{"compound": "Na₂AlF₅", "space_group": "Cmcm", "method": "HSE06", "ω_max(Γ) in HSE06 without LO-TO splitting [1/cm]": 718, "band strength A of the most intense infrared absorption with the HSE06 hybrid functional [km/mol per formula unit]": 472, "volume-normalised total infrared band strength at the HSE06 level [km/mol per Å³]": 17.10, "strongest IR line intensity normalized to the sum of all IR intensities, calculated with HSE06 [%]": 25}
{"compound": "Sc₂CoAl₈", "space_group": "P4/mmm", "method": "r2SCAN, from the Fermi surface", "mean plasma frequency [eV]": 4.31}
{"compound": "Sc3SnN", "space_group": "Pm-3m", "system": "(110) surface", "method": "r2SCAN", "surface energy σ [J/m2]": 1.53}
{"compound": "Fe₂Ni₅(010) slab", "space_group": "C2/c", "method": "r2SCAN", "surface energy σ [J/m2]": 2.19}
{"compound": "ordered CdSe₀.₅S₀.₅(101̄0) slab", "space_group": "P3m1", "method": "r2SCAN+rVV10", "surface energy σ [J/m2]": 0.47}
{"compound": "Mn₁₃Ge₂", "space_group": "P1̄", "method": "r2SCAN", "enthalpy of formation [eV atom⁻¹]": -0.04}
{"compound": "Rb3Au3P2", "space_group": "R-3m", "method": "r2SCAN+rVV10", "bulk modulus B_0 [GPa]": 27}
{"compound": "CaThNb₂O₈", "space_group": "C2", "method": "r2SCAN", "net magnetization [μ_B/atom]": 0.00}
{"compound": "ordered CdSiAs₀.₅P₁.₅", "space_group": "C2", "method": "DD-r2SCANH with spin-orbit coupling", "DD-r²SCANH E_g(min. direct) − E_g(fundamental) [eV]": 0.00}
{"compound": "Y₆OsO₁₂", "space_group": "R3̄", "method": "r2SCAN with the gap of HSE06, with independent particles", "k_film(193 nm)": 0.13, "Re(ñ) of the film at 193 nm": 2.17}
{"compound": "Hg₂CdTe₂Se", "space_group": "Imm2", "method": "r2SCANh", "calculated smallest direct gap [eV]": 0.39, "ρ [g/cm3]": 7.12, "ΔE vs. competing phases [meV per atom]": 35}
{"compound": "Hf₅TaFe₆", "space_group": "Cmmm", "method": "r2SCAN", "width of the hyperbolic energy window [eV]": 0.00, "C* value in CIELAB colour space": 1, "color coordinate L*": 76, "CIELAB red–green component": 1, "CIELAB b*": -1, "plasma energy (minimum over polarisation directions) [eV]": 3.10}
{"compound": "LaSnBi", "space_group": "Cmcm", "method": "vdW-DF-cx", "average volume per atom [Å^3/atom]": 30.1}
{"compound": "hexagonal perovskite Ba₅Nb₄O₁₅", "method": "HSE06", "calculated energy gap [eV]": 4.26, "measured": "band gap 3.59 eV (powder, UV-vis diffuse reflectance)"}
{"compound": "GeSb₂S₄", "space_group": "R3m", "method": "r2SCAN", "r2SCAN-calculated ε_inf": 19.23}
{"compound": "PbLu₂Te₄(111) slab", "space_group": "P2/m", "method": "r2SCAN+rVV10", "surface energy σ [J/m2]": 0.42}
{"compound": "Zn2SnGeN4", "space_group": "Pmn21", "method": "HSE06", "calculated energy gap [eV]": 1.98}
{"compound": "Zr3Ag4", "space_group": "I4/mmm", "method": "r2SCAN", "enthalpy of formation [eV atom⁻¹]": -0.10}
{"compound": "wurtzite magnesium selenide", "method": "r2SCAN", "average volume per atom [Å^3/atom]": 26.3}
{"compound": "RbYO₂", "space_group": "R3̄m", "method": "r2SCAN", "average volume per atom [Å^3/atom]": 17.1}
{"compound": "MgTe", "space_group": "F-43m", "method": "r2SCAN, from the elastic constants", "v_L (polycrystal) [km/s]": 3.86, "polycrystalline transverse sound velocity [km/s]": 1.92, "elastic Debye temperature [K]": 196}
{"compound": "Ba₂Al₃Si", "space_group": "Pmm2", "method": "r2SCAN", "net magnetization [μ_B/atom]": 0.00}
{"compound": "In₂Ti₅N₃(011̄8) slab", "space_group": "R3̄m", "method": "r2SCAN", "surface energy σ [J/m2]": 1.67}
{"compound": "Sc₅O₅N", "space_group": "C2/m", "method": "PBEsol", "phonon-limited electrical resistivity at 300 K in the lowest-resistivity direction [uOhm cm]": 14.00, "electrical resistivity anisotropy ratio (max/min)": 1.74, "ρ_ph(77 K) from Ziman's resistivity formula [uOhm cm]": 0.67, "phonon-limited TCR at 300 K [% per K]": 0.489, "electron mean free time in the Drude model at 300 K [fs]": 14.2, "plasma frequency (PBEsol) [eV]": 4.40}